{"compound": "SrZn2O3", "space_group": "No. 36", "method": "GGA-PBEsol", "calculated energy gap [eV]": 1.63}
{"compound": "Cs2Te", "space_group": "No. 62", "method": "HSE06+D3", "calculated energy gap [eV]": 2.79}
{"compound": "PbSn3", "space_group": "No. 115", "method": "r2SCAN+rVV10", "calculated energy gap [eV]": 0.00}
{"compound": "CsPN2", "space_group": "Cmce", "method": "rev-vdW-DF2", "calculated energy gap [eV]": 2.97}
{"compound": "orthorhombic PdSe2", "space_group": "No. 61", "method": "HSE06+D3", "calculated energy gap [eV]": 0.47, "experiment": "band gap = 0.49 eV (layered pentagonal, 300 K, photoconductor spectral response)"}
{"compound": "MgGeAs2", "space_group": "No. 122", "method": "r2SCANh", "calculated energy gap [eV]": 1.71}
{"compound": "LiSrSb", "space_group": "No. 62", "method": "evGW0", "calculated energy gap [eV]": 1.69}
{"compound": "TlSbP2Se6", "space_group": "P21", "method": "HSE", "calculated energy gap [eV]": 2.07, "experiment": "band gap = 1.68 eV (powder, diffuse reflectance)"}